Compound; Space group; Case; experiment; Theory; Remark; Highest optical phonon frequency at Γ [cm⁻¹]
beta-InSe; P63/mmc; -2% biaxial strain in the (0001) plane; unstrained InSe (P63/mmc): highest zone-centre phonon = 227 cm⁻¹ (micro-Raman at room temperature); SevenNet-l3i5+D3(BJ) (machine-learned potential); without LO-TO splitting; 217